DFT results

We ran r2SCAN+rVV10 on TaV2 (#194) (spin-paired calculation) and found that its cell volume per atom is 14.8 Å3/atom. In experiments on TaV2 (Fd-3m), the volume is 15.29 Å³/atom (diffraction).

We ran DFT-PBEsol on Ca2Ag2Hg (#12) and found that its modulus of elasticity in shear is 16 GPa and its tensile modulus is 44 GPa.

When In5SnSb3Te (#1) is calculated with r2SCAN+rVV10, the cell volume per atom is 35.1 Å3/atom.

We ran the study of a defect (r2SCAN, against HSE06's band edges) on a Li interstitial defect (Li_i) in InGa2AlO6 (#15) and found that its mid-gap defect formation energy in the most favourable chemical-potential limit is 0.32 eV and its ΔE_f of the interstitial (E_F at mid-gap, μ of the pure element) is -2.16 eV.